{"compound": "AlOCl", "space_group": "Pmmn", "method": "r2SCAN+D4", "calculated minimum vertical gap of the isolated monolayer minus its band gap [eV]": 0.28, "monolayer ionization potential [eV]": 8.22, "work function difference ΔΦ between the two faces of a free-standing layer [eV]": 0.00, "calculated bandgap difference ΔEg (isolated layer minus bulk crystal) [eV]": 0.19, "net sheet magnetisation of a free-standing layer [μB per nm²]": 0}
{"compound": "calcium ferrite", "space_group": "No. 82", "method": "r2SCAN+U", "net magnetic moment μ [Bohr magnetons per atom]": 0.00}
{"compound": "CsSn", "space_group": "P42/nmc", "system": "temperature: 300, doping: 20", "method": "a constant relaxation time in r2SCAN with spin-orbit coupling", "n-type Seebeck coefficient S (CRTA, n = 10²⁰ cm⁻³, T = 300 K) [μV/K]": -183, "constant-relaxation-time thermoelectric power for 10²⁰ holes/cm³ at 300 K [μV/K]": 335}
{"compound": "RbAu₃S₂", "space_group": "No. 194", "method": "r2SCAN+rVV10", "net magnetic moment μ [Bohr magnetons per atom]": 0.00}
{"compound": "hexagonal ditantalum nitride", "space_group": "No. 162", "system": "no spin", "experimental value": "Ta2N (phase not stated): bulk modulus 360 GPa", "method": "GGA-PBE", "bulk modulus [GPa]": 284}
{"compound": "LaAs₅", "space_group": "No. 11", "method": "r²SCAN", "ΔHf [eV atom⁻¹]": -0.59}
{"compound": "ZrCo2B2", "space_group": "I4/mmm", "method": "r²SCAN", "ΔHf [eV atom⁻¹]": -0.61}
{"compound": "Si₄As₂O₁₁", "space_group": "No. 8", "method": "r2SCAN+rVV10", "mean atomic volume [A^3/atom]": 15.6}
{"compound": "CoPt₂Hf₃Se₁₂", "space_group": "No. 162", "method": "r2SCAN+rVV10", "calculated density [g/cm3]": 7.94, "energy relative to competing phases [meV/atom]": 34, "cohesive energy [eV atom⁻¹]": 4.82, "total DOS at the Fermi energy [per eV per atom]": 0.22}
{"compound": "LaRhAs", "space_group": "I41md", "experimental value": "volume 21.84 Å³/atom (diffraction)", "method": "r²SCAN", "mean atomic volume [A^3/atom]": 22.0}
{"compound": "KMgInSb₂", "space_group": "No. 62", "method": "HSE", "calculated E_gap [eV]": 0.60}
{"compound": "NaAl(CO3)2", "space_group": "R-3", "method": "r²SCAN", "net magnetic moment μ [Bohr magnetons per atom]": 0.00}
{"compound": "MgZnSi2P4", "space_group": "Pc", "method": "r²SCAN", "mean atomic volume [A^3/atom]": 19.9}
{"compound": "EuZnGaO4", "space_group": "R3m", "method": "r²SCAN", "ΔHf [eV atom⁻¹]": -2.30}
{"compound": "manganese(II) sulfate", "space_group": "No. 20", "experimental value": "MnSO4 (Cmcm): ordered moment 4.8 μB (for Mn, 4.2 K, neutron powder diffraction)", "method": "r2SCAN+U", "maximum local magnetic moment [μB]": 4.20, "magnetic polarization J [T]": 0.00, "energetic preference for ferromagnetism over the lowest-lying alternative ordering [meV per magnetic atom]": -4}
{"compound": "FeOs₂As₆", "space_group": "No. 58", "method": "r²SCAN", "calculated E_gap [eV]": 0.49}
{"compound": "cobalt orthogermanate", "space_group": "No. 227", "experimental value": "band gap 3.16 eV (diffuse reflectance)", "method": "r²SCAN", "calculated E_gap [eV]": 0.56}
{"compound": "D022-Mn₃Ga", "space_group": "No. 139", "experimental value": "ordered moment 2 μB (powder, for Mn, neutron diffraction), saturation magnetisation 0.23 T (D0_22, 298 K)", "method": "r²SCAN", "maximum local magnetic moment [μB]": 3.66, "magnetic polarization J [T]": 0.44, "magnitude of the spin polarization at the Fermi level [%]": 73, "energetic preference for ferromagnetism over the lowest-lying alternative ordering [meV per magnetic atom]": -149}
{"compound": "rubidium germanium bromide", "space_group": "No. 160", "method": "r²SCAN", "r2SCAN electronic dielectric constant": 5.54}
{"compound": "MgSnSe₃", "space_group": "No. 136", "method": "r2SCAN+rVV10", "calculated E_gap [eV]": 1.22}
{"compound": "perovskite cesium calcium hydride", "method": "r2SCANh", "net magnetic moment μ [Bohr magnetons per atom]": 0.00}
{"compound": "BaMgZnBi₂", "space_group": "No. 156", "method": "r²SCAN", "mean atomic volume [A^3/atom]": 32.6}
{"compound": "La₂ScMoO₆", "space_group": "No. 148", "method": "r²SCAN", "calculated density [g/cm3]": 6.45, "cohesive energy [eV atom⁻¹]": 6.75}
{"compound": "K₃RuO₃", "space_group": "No. 63", "method": "r²SCAN", "net magnetic moment μ [Bohr magnetons per atom]": 0.00}
{"compound": "K₂LiFe₃Se₄", "space_group": "No. 12", "method": "r²SCAN", "ΔHf [eV atom⁻¹]": -0.90}
{"compound": "YIrSn", "space_group": "No. 62", "method": "r²SCAN", "net magnetic moment μ [Bohr magnetons per atom]": 0.00}
{"compound": "Ba2TcO4", "space_group": "C2/m", "method": "HSE", "calculated minimum direct energy gap [eV]": 2.05, "calculated density [g/cm3]": 5.47, "energy relative to competing phases [meV/atom]": 283}
{"compound": "Ac₂CuTcO₆", "space_group": "No. 14", "method": "r²SCAN", "maximum local magnetic moment [μB]": 1.58, "magnetic polarization J [T]": 0.00, "energetic preference for ferromagnetism over the lowest-lying alternative ordering [meV per magnetic atom]": -129}
{"compound": "La2Pd2AgAl5", "space_group": "Ibam", "method": "r²SCAN", "calculated E_gap [eV]": 0.00}
{"compound": "PbAcN", "space_group": "No. 12", "method": "r2SCAN+rVV10", "mean atomic volume [A^3/atom]": 25.1}
{"compound": "Ca2MnN2", "space_group": "I4/mmm", "method": "r2SCAN+rVV10", "calculated density [g/cm3]": 3.43, "cohesive energy [eV atom⁻¹]": 4.39, "total DOS at the Fermi energy [per eV per atom]": 0.541}
{"compound": "spinel cadmium indate", "space_group": "No. 227", "system": "no spin", "experimental value": "CdIn2O4 (Fd-3m): volume 13.75 Å³/atom (diffraction)", "method": "r²SCAN", "mean atomic volume [A^3/atom]": 13.9}